formula, symmetry, system, measured, theory, calculated energy gap [eV]
InBiS3, P21/m, +1.6% (010) biaxial strain, "InBiS3 (Pnma): band gap = 1.3 eV (film, 500 nm, optical absorption)", HSE06 hybrid DFT, 2.09